Within GGA-PBEsol, Mg2SiO4 (space group Fd-3m) is found to have a volume of 9.4 Å³/atom. Experiment gives it a volume of 9.36 Å³/atom (diffraction).